Crystal, Symmetry, Functional, Result, observed
orthorhombic Cr2PdPt5, "Pbam, No. 55", r²SCAN, bandgap calculated with spin–orbit coupling (SOC) 0.00 eV, -
monoclinic SrZr(PO4)2, "C2/m, No. 12", r²SCAN, "hydrostatic pressure coefficient of the energy gap 21.3 meV/GPa; calculated dE_g/d ln V -1.22 eV; calculated direct band gap deformation potential ∂E_g,dir/∂ln V -1.22 eV; K 57.6 GPa", -
SnVO4, Cmmm, r2SCAN+U, mean Bader effective charge Q_B of Sn 2.61 e; mean Bader effective charge Q_B of V 2.27 e; mean Bader effective charge Q_B of O -1.22 e, -
NiCrSbO6, P42nm, r2SCAN+U shifted to the HSE06 gap, n_∞ 3.38; electronic dielectric constant 11.4; refractive index at 589 nm 2.97; optical anisotropy Δn in the long-wavelength limit 0.406; birefringence at 589 nm 0.821; energy at which direct absorption first reaches 1 per micrometre 1.06 eV, -
trigonal Sr2CdBr6, "P-3, No. 147", r2SCAN+rVV10, electric field gradient V_zz at Br 13.9 ×10²¹ V/m²; EFG asymmetry parameter η at the Br site 0.14; absolute value of eQV_zz/h at the bromine nucleus 104 MHz; max. NQR freq. (Br) 52.2 MHz, -
Pt2InS3, P-3m1, HSE06, calculated energy band gap 0.00 eV, -
orthorhombic yttrium orthoaluminate (YAlO3), "Cmcm, No. 63", r²SCAN, V/N 12.8 Å^3/atom, YAlO3 (P63/mmc): volume = 12.34 Å³/atom (diffraction)
monoclinic CuTeBr, "P21/c, No. 14", r2SCAN+rVV10, V/N 26.7 Å^3/atom, CuTeBr (Fddd): volume = 26.53 Å³/atom (diffraction)
orthorhombic YScPtCu, "Amm2, No. 38", r²SCAN, spectral reflectance R(λ) at 450 nm 44 %; spectral reflectance R(λ) at 550 nm 52 %; spectral reflectance R(λ) at 633 nm 55 %; spectral reflectance R(λ) at 650 nm 58 %, -
orthorhombic Ag2S3, "Fdd2, No. 43", HSE06, calculated energy band gap 1.71 eV, -
ReCO4N3H6, P-1, r2SCAN+rVV10, electric field gradient V_zz at Re -6.98 ×10²¹ V/m²; EFG asymmetry parameter η at the Re site 0.87; absolute value of eQV_zz/h at the rhenium nucleus 327 MHz; max. NQR freq. (Re) 88.5 MHz; electric field gradient V_zz at C 3.79 ×10²¹ V/m²; EFG asymmetry parameter η at the C site 0.08, -
tetragonal Ca2Pd3GaGe4, "P-4m2, No. 115", r²SCAN, Ca-3d N(E_F) per eV per Ca atom 0.29; Pd-4d N(E_F) per eV per Pd atom 0.28; Ga-4s N(E_F) per eV per Ga atom 0.030; Ga-4p N(E_F) per eV per Ga atom 0.16; Ge-4s N(E_F) per eV per Ge atom 0.068; Ge-4p N(E_F) per eV per Ge atom 0.48, -
orthorhombic Hf2Ti3In3, "Immm, No. 71", r²SCAN, electric field gradient V_zz at Hf -2.86 ×10²¹ V/m²; EFG asymmetry parameter η at the Hf site 0.56; absolute value of eQV_zz/h at the hafnium nucleus 233 MHz; max. NQR freq. (Hf) 48.3 MHz, -
Sc2Cu3Ga, Fmmm, r²SCAN, D(E_F) 0.60 per eV per atom, -
monoclinic Tl3Sc2US6, "C2/m, No. 12", r²SCAN, electric field gradient V_zz at Sc 0.42 ×10²¹ V/m²; EFG asymmetry parameter η at the Sc site 0.45; absolute value of eQV_zz/h at the scandium nucleus 2.24 MHz; max. NQR freq. (Sc) 0.469 MHz, -
EuHf(SO4)3, R3c, r²SCAN, enthalpy of formation -2.15 eV atom⁻¹, -
hexagonal HoIr3B2, "P6/mmm, No. 191", r²SCAN, "unscreened Drude ħω_p 4.40 eV; minimum principal-axis bare plasma energy ħω_p,min 3.34 eV; lowest plasmon energy ħω_pl 21.94 eV; opaque-surface solar absorptance α_sol 44 %; VLT (10 nm film) 22 %; hyperbolic bandwidth 0.00 eV", -
monoclinic Cd2PdCl8, "C2/m, No. 12", r2SCAN+rVV10, electron effective mass 9.60 m_e, -
Cs3RbCd2F9, P-3m1, r²SCAN, mean Cs Bader volume 35.2 Å^3; mean Rb Bader volume 22.5 Å^3; mean Cd Bader volume 13.3 Å^3; mean F Bader volume 16.1 Å^3, -
tetragonal Y2Ni4GaSn3, "P-4m2, No. 115", r²SCAN, V/N 18.3 Å^3/atom, -
orthorhombic Cs3Cu2Cl5, "Pnma, No. 62", r2SCAN+rVV10, mean Bader effective charge Q_B of Cs 0.86 e; mean Bader effective charge Q_B of Cu 0.56 e; mean Bader effective charge Q_B of Cl -0.74 e, -
trigonal CaAgZn2Al2, "P-3m1, No. 164", r²SCAN, NN Zn–Al separation 2.52 Å; NN Ag–Al separation 2.81 Å; NN Ca–Zn separation 3.17 Å, -
monoclinic Eu2Co(BO3)2, "C2/m, No. 12", r2SCAN+U, enthalpy of formation -2.75 eV atom⁻¹, -
tetragonal Ag2CuSnS4, "I-4, No. 82", r²SCAN, ħω_p 2.45 eV; rms band velocity at the Fermi level 2.80 ×10⁵ m/s; figure of merit ρ_0λ 24.9 ×10⁻¹⁶ Ω m²; plasma frequency along the direction where it is lowest 2.40 eV; maximum Drude plasma frequency 2.47 eV; ρλ product along the best axis 24.3 ×10⁻¹⁶ Ω m², -
trigonal Ba3YPt2O9, "P-3m1, No. 164", r²SCAN, Pt atomic magnetic moment μ(Pt) 0.17 μ_B, -
tetragonal ordered Mg2.5Zn0.5Ag2, "P4/mmm, No. 123", r²SCAN, ħω_p 7.45 eV; rms band velocity at the Fermi level 12.0 ×10⁵ m/s; figure of merit ρ_0λ 11.0 ×10⁻¹⁶ Ω m²; plasma frequency along the direction where it is lowest 6.96 eV; maximum Drude plasma frequency 7.68 eV; ρλ product along the best axis 10.4 ×10⁻¹⁶ Ω m², -
tetragonal KMgSb, "P4/nmm, No. 129", r2SCAN+rVV10, energy spacing of the two uppermost valence bands 0.00 eV, -
monoclinic Y6RuIn3, "P21/m, No. 11", r²SCAN, magnetic moment per atom 0.00 μ_B/atom, -
LiCu2F5, Cmcm, r2SCAN+U, mean Bader effective charge Q_B of Li 0.92 e; mean Bader effective charge Q_B of Cu 1.45 e; mean Bader effective charge Q_B of F -0.76 e, -
orthorhombic K2Y2Sb2S9, "Pba2, No. 32", r²SCAN, energy above the convex hull 0.0 meV per atom; cohesive energy (E_coh) 4.05 eV atom⁻¹; crystal density 3.54 g/cm³; formation energy with SOC -1.274 eV atom⁻¹, -
orthorhombic La3Cu4P4, "Immm, No. 71", r²SCAN, D(E_F) 0.46 per eV per atom, -
Hf15In4Al, P4/mmm, r²SCAN, ħω_p 3.09 eV; rms band velocity at the Fermi level 3.24 ×10⁵ m/s; figure of merit ρ_0λ 17.6 ×10⁻¹⁶ Ω m²; plasma frequency along the direction where it is lowest 2.95 eV; maximum Drude plasma frequency 3.16 eV; ρλ product along the best axis 16.6 ×10⁻¹⁶ Ω m², -